Calculated properties

According to PW91, RuCoAl2 in I4/mmm (-1% strain applied along the [100] axis) has a calculated VBM–CBM gap of 0.00 eV. At the r2SCAN0 level, HfZr2TiO8 in C2/m shows a calculated VBM–CBM gap of 5.21 eV. At the HSE06@PBE level, In2Ga5AlN8 in Cm ((100)-plane biaxial strain: +3%) shows a calculated VBM–CBM gap of 2.21 eV. According to PBE0@PBE, InGa2N3 in Cm (-2% biaxial strain in the (100) plane) has a calculated VBM–CBM gap of 2.31 eV. According to HSE06@PBE, a nanosheet of Bi3SbTe6 (uniaxial ε = -1.2% along the shortest lattice translation) has a calculated VBM–CBM gap of 1.27 eV. According to LDA, FeNiB2 in Imma has a calculated VBM–CBM gap of 0.00 eV. At the PBEsol level, Cd2SeSO8 in Amm2 shows a calculated VBM–CBM gap of 2.19 eV. At the HSEsol level, BaSrTi2O6 in R3m ((0001)-plane biaxial strain: -2%) shows a calculated VBM–CBM gap of 3.36 eV. Measurements on BaSrTi2O6 (alloy, Pm-3m) find a band gap of 3.46 eV (film, optical absorption edge). According to PBE, BaCaTi2O6 in Fm-3m has a calculated VBM–CBM gap of 1.89 eV. At the PBE level, V2Ir3Cu3 in P-4m2 (external pressure of 15 GPa) shows a calculated VBM–CBM gap of 0.00 eV. At the PBEsol0 level, AuBiCl4 in C2/m shows a calculated VBM–CBM gap of 2.41 eV. At the rSCAN level, PdNiGeSi in Pmn21 shows a calculated VBM–CBM gap of 0.00 eV. At the HSE06 level, AlInO3 in R3c shows a calculated VBM–CBM gap of 4.09 eV. At the PBEsol level, β-MgH2 in Pa-3 shows a calculated VBM–CBM gap of 2.45 eV. According to WC, Si2C3 in I-4m2 (+2.4% strain applied along the [001] axis) has a calculated VBM–CBM gap of 0.94 eV. At the PBE level, InGaO3 in R3 shows a calculated VBM–CBM gap of 1.86 eV. When InGaO3 (β-Ga2O3 type, C2/m) is measured, the band gap is 3.3 eV (approximate). According to PBEsol, WMo in Pmm2 has a calculated VBM–CBM gap of 0.00 eV. At the rSCAN level, CoNiGeSi in Pm (-1% strain applied along the [001] axis) shows a calculated VBM–CBM gap of 0.00 eV. At the PBE+D3(BJ) level, B2NP in Cm (+2.4% uniaxial strain along [001], other dimensions held) shows a calculated VBM–CBM gap of 0.00 eV. At the HSE06@PBE level, CdZnS2 in P-4m2 shows a calculated VBM–CBM gap of 2.52 eV. At the HSE06@PBE level, ZrSi2O6 in C222 (+2% uniaxial strain along [100], other dimensions held) shows a calculated VBM–CBM gap of 6.68 eV. According to PBE, FeB-type TiSi in Pnma (+3% uniaxial strain along [010]) has a calculated VBM–CBM gap of 0.00 eV. In the lab, unstrained TiSi (Pnma) shows a band gap of 0 eV (metallic, no gap). At the HSE06 level, Y2Hf2O5Se2 in I4/mmm (external pressure of 4 GPa) shows a calculated VBM–CBM gap of 2.94 eV. According to rSCAN, Ba2ScTaO6 in Pmm2 (-1.5% strain applied along the [100] axis) has a calculated VBM–CBM gap of 1.88 eV. Experimentally, unstrained Ba2ScTaO6 (Fm-3m) has a band gap of 4.66 eV (powder, diffuse reflectance).